Crystal	Symmetry	Case	expt.	Functional	Result
cubic SrRuO3	-	-	SrRuO3 (Pnma): ordered moment 1.4 μB (for Ru, at a low temperature, by neutron diffraction, on a powder)	hybrid DFT (HSE06)	largest on-site spin moment 1.402 μB
KB2AsO6	No. 148	-	-	SevenNet-0 (machine-learned potential)	mean atomic volume 12.0 A^3/atom
YPd2Mg3	No. 191	-	-	optB86b-vdW	DOS within ~0.2 eV of EF 0.575 states/eV per atom
Sr2Ca2Bi2Se	No. 139	-	-	PET-OMAD-S (machine-learned potential)	frequency of the lowest Γ-point optical mode (negative values denote imaginary frequencies) 33.34 cm-1
TlAgCdS2	P2/c	on the lattice of KAgCdS2	-	hybrid DFT (HSE06)	calculated Eg (direct) 2.909 eV
KAlSe2	No. 140	+2.4% biaxial (001) strain at constant perpendicular cell length	-	revTPSS	photon energy at which the absorption coefficient reaches 10 μm⁻¹ 3.994 eV; optical reflectance for 589 nm light 16.68 %; refractive index at 589 nm 2.381; extinction coefficient k at 589 nm 0.000; refractive index at 193 nm 2.013; extinction coefficient k at 193 nm 2.019
BiVSe4	No. 12	fixed BiTaSe4 cell	-	BEEF-vdW	magnetic moment 0.06 μ_B/atom
V5Ge	No. 65	+1.5% (100) biaxial strain	-	DFT (PBEsol)	DOS within ~0.2 eV of EF 0.958 states/eV per atom; strain energy Es 4.520 meV atom⁻¹; mean in-plane stress σ∥ (positive = tensile) 3.467 GPa